intermetallic Mg₂Cu (P6₂22) (-2% [11̄00] uniaxial strain) was studied in DFT (r2SCAN), where its mean lateral strain ε_lat equals 0.611 %.
Experimentally, Cu2CoSnS4 (tetragonal, I-42m) has a density of 4.577 g/cm³ (calculated from lattice parameters, X-ray). Within DFT (PBEsol), the copper cobalt tin sulfide Cu₂CoSnS₄ (Fmm2) is found to have a lattice constant a of 7.538 Å, a unit-cell parameter b of 7.567 Å, a unit cell dimension c of 10.49 Å, a density of 4.807 g/cm3, a mean distance to the closest neighbouring atom of 2.255 Å and a minimum first-shell distance around Co of 2.207 Å.
CdSnSi₂O₆ (C2/c) was studied in DFT (LDA), where its conduction-band effective mass equals 1.69 m₀.
Within MACE-MPA-0 (machine-learned potential), SmTiO₂S (P4/mmm) (remark: without LO-TO splitting) is found to have a highest-frequency Γ mode without LO–TO splitting of 419 cm-1.
ordered PdSn₀.₅Ge₀.₅ (Pmn2₁) (-1% [100] uniaxial strain) was studied in DFT (r2SCAN), where its lattice constant a equals 3.593 Å, its unit-cell parameter b equals 6.189 Å, its unit cell dimension c equals 6.388 Å, its density equals 9.450 g/cm3, its mean distance to the closest neighbouring atom equals 2.580 Å and its minimum first-shell distance around Sn equals 2.682 Å.
Within DFT (LDA), the strontium ruthenium oxide SrRuO₃ (I4/mcm) (remark: doubtful: it includes the strain energy of another functional's geometry) is found to have a formation enthalpy of -2.21 eV atom⁻¹.
ordered Sn₀.₂₅Ge₀.₇₅ (Cmcm) was studied in DFT (PBE), where its atomic volume equals 26.9 Å3/atom.
Within DFT (PBE), the zirconium niobium carbide ZrNbC₂ (R3̄m) is found to have an atomic volume of 12.1 Å3/atom.
the indium copper oxide In₃Cu₅O₄ (Pm) (at p = 3 GPa) was studied in DFT (LDA) (remark: doubtful: so small a gap may close between the k-points), where its calculated VBM–CBM gap equals 0.06 eV.
Within revPBE, the yttrium scandium indium nitride YSc₂InN₄ (Cccm) is found to have a conduction-band effective mass of 0.29 m₀.
Within DFT (PBE), InSnO₃Br (Pmmm) (biaxially strained by +0.8% in the (001) plane) is found to have a calculated VBM–CBM gap of 0.00 eV.
Within DFT (PBEsol), the strontium hafnium tin nitride Sr₂HfSnN₄ (C2/m) is found to have a calculated smallest direct gap of 1.305 eV.
Experiment gives SiO2 (P42/mnm) at ambient pressure a volume of 7.77 Å³/atom (diffraction). stishovite (SiO2) (P42/mnm) (at 6 GPa) was studied in DFT (PBE), where its atomic volume equals 7.9 Å3/atom.
A sheet of TlI (+1.5% biaxial strain in its plane) was studied in rev-vdW-DF2, where its min. optical phonon freq. at Γ (imag. as negative) equals 17.56 cm-1.
ordered TiSi₀.₅Ge₀.₅ (P6̄m2) was studied in rev-vdW-DF2, where its calculated VBM–CBM gap equals 0.00 eV.
Within DFT (PBEsol), the yttrium nickel aluminum sulfide Y₃NiAlS₇ (P6₃) (spin-restricted) (remark: doubtful: it includes the strain energy of another functional's geometry) is found to have an E − E(FM start) of 103.2 meV per Ni atom.
the calcium zinc oxide CaZn₃O₄ (P3m1) was studied in rigid-ion Morse (force field) (remark: without LO-TO splitting), where its highest-frequency Γ mode without LO–TO splitting equals 705 cm-1.
TaRuC2 (P-6) was studied in DFT (PBEsol), where its atomic volume equals 11.0 Å3/atom.
In experiments on unstrained LiFeP (P4/nmm), a = 3.692, c = 6.031 Å (powder X-ray diffraction). the lithium iron phosphide LiFeP (P4/nmm) (+4.5% [110] uniaxial strain) was studied in DFT (PBEsol) (remark: doubtful), where its unit cell dimension c equals 5.777 Å.
the magnesium cadmium zinc oxide Mg₂CdZnO₄ (C2/m) was studied in DFT (r2SCAN) (remark: doubtful: it includes the strain energy of another functional's geometry), where its formation enthalpy equals -2.16 eV atom⁻¹.
Measurements on SrSe (Fm-3m) find a band gap of 3.81 eV (NaCl structure, 2 K, indirect, X-Gamma). rock-salt SrSe (Fm3̄m) was studied in PBE+D3(BJ), where its calculated VBM–CBM gap equals 2.10 eV.
Within DFT (PBE), Ag2PdO2 (Immm) (at 2 GPa) (remark: without LO-TO splitting) is found to have a highest-frequency Γ mode without LO–TO splitting of 451 cm-1.
As measured, Ga0.8Al0.2As (alloy, F-43m) has a band gap of 1.7 eV (film, host layers of quantum well solar cell). Within PBE0@PBE, ordered Ga₀.₈Al₀.₂As (Cm) (+2% [010] uniaxial strain) is found to have a calculated VBM–CBM gap of 1.48 eV.
Within MACE-MPA-0 (machine-learned potential), ordered Ta₀.₇₅Nb₀.₂₅C (Cmmm) (remark: without LO-TO splitting) is found to have a highest-frequency Γ mode without LO–TO splitting of 681 cm-1.